{"compound": "SrMgB2O5", "space_group": "Pbca", "method": "DFT-r2SCAN", "net magnetic moment [μB per atom]": 0.0}
{"compound": "Ti6Al4N3", "space_group": "R-3m", "method": "DFT-r2SCAN", "volume [Å³ per atom]": 13}
{"compound": "Zr3TaN2", "space_group": "Cmcm", "method": "DFT-r2SCAN", "formation energy [eV per atom]": -1.3}
{"compound": "HoScRe3Os", "space_group": "P63mc, No. 186", "method": "the RPA on formation and cohesion (on r2SCAN's orbitals)", "formation energy by the RPA [eV per atom]": -0.30}
{"compound": "Be2GaPN4", "space_group": "I-4, No. 82", "system": "(110) facet", "method": "DFT-r2SCAN", "ionization potential [eV]": 6.0}
{"compound": "PdPtCdBi", "space_group": "Cmcm", "system": "(010) surface, slab: large", "method": "RPBE", "adsorption energy of H by RPBE [eV]": -0.13, "adsorption energy of S by RPBE [eV]": -0.06, "adsorption energy of H less that of S by RPBE [eV]": -0.07}
{"compound": "Na2SiO3 (sodium metasilicate)", "space_group": "P63mc, No. 186", "experimental value": "Na2SiO3 (Cmc21): volume 12.58 Å³/atom (diffraction)", "method": "DFT-r2SCAN", "volume [Å³ per atom]": 13}
{"compound": "PdSe2O5", "space_group": "C2/c, No. 15", "system": "(100) facet", "method": "r2SCAN+rVV10", "ionization potential [eV]": 5.4}
{"compound": "Co3Pt", "space_group": "P2/c, No. 13", "experimental value": "Co3Pt (phase not stated): saturation magnetisation 1.382 T", "method": "DFT-r2SCAN", "largest atomic moment [μB]": 2.02, "magnetisation [T]": 1.44, "size of the spin polarisation at Fermi level [%]": 66, "lead of parallel spins over the best other order [meV per magnetic atom]": 39}
{"compound": "Cd4ZnO5", "space_group": "R3m, No. 160", "system": "(11-20) facet", "method": "DFT-r2SCAN", "ionization potential [eV]": 5.8}
{"compound": "Cu16CdBe7SnSi7Te32", "space_group": "P-42m, No. 111", "method": "HSEsol", "net magnetic moment [μB per atom]": 0.0}
{"compound": "YMoS3", "space_group": "P-31m, No. 162", "system": "neutral Va_{Mo} defect", "method": "DFT-r2SCAN", "change of the net moment by a vacancy [μB]": 0.00}